Compound; Space group; System; Functional; Remark; Magnetic moment [μ_B/atom]; observed
GaVTe4; P2/m; -1.5% uniaxial strain along [001]; PW91; -; 0.00; -
La2CoTiO6; Fm-3m; -; LDA (VWN); -; 0.10; -
HfVS2Se2; -; ultrathin sheet; PW91; -; 0.18; -
FeBi2SnO6; R3; -; PBEsol; -; 0.40; -
TiTaO4; Cmmm; -; revPBE; -; 0.11; -
TaVSn2S6TeSe; P3m1; +0.8% isotropic strain within the (0001) plane; r2SCAN; -; 0.10; -
Sr2Cu3O4Cl2; I4/mmm; -; r2SCAN; -; 0.10; -
TiYAl2O6; P4/mmm; under an applied pressure of 20 GPa; HSE06; -; 0.10; -
RbKV2F10; Pmc21; -; r2SCAN; -; 0.00; -
Fe3Ga3N4Cl4; Imm2; -; PBEsol; -; 0.82; -
Cu2CoSiS4; I-42m; +0.8% isotropic strain within the (001) plane; PBEsol; -; 0.00; -
Na6Ni2O5; P42/mnm; -; PBE+U; -; 0.00; -
BaSrMn2O6; P-6m2; spins alternating (0001) planes; MS2; -; 0.00; -
Ca2CdNiO6; P4/mmm; -; RPBE; -; 0.17; -
CeCu2Ge2; I4/mmm; +2.25% isotropic strain within the (001) plane; LDA; -; 0.12; -
MoSn3S8; R-3m; -; r2SCAN; not the ground state; 0.17; -
Mn2BiSb3O8; Ama2; -; PBE+U; -; 0.00; -
Cs3MnBr5; I4/mcm; -; HSE06; -; 0.56; -
CrHfCN; P4/mmm; -; PBEsol; -; 0.56; -
TiBiFe2O6; R3; -; PBEsol; -; 0.02; -
Li2MnSiO4; Fmm2; +1% biaxial strain in the (100) plane; PBEsol+U; -; 0.00; -
LaCo5; Cccm; -3.6% [010] uniaxial strain, lateral dimensions fixed; LDA; doubtful; 0.75; unstrained LaCo5 (P6/mmm): saturation moment per atom 1.41 μB (4.2 K, magnetization)
Sr2CrGeO6; Fm-3m; on the lattice of Sr2CrSnO6; r2SCAN; -; 0.20; -
Y2NiCoO6; P-6m2; -; HSE06; not the ground state; 0.30; -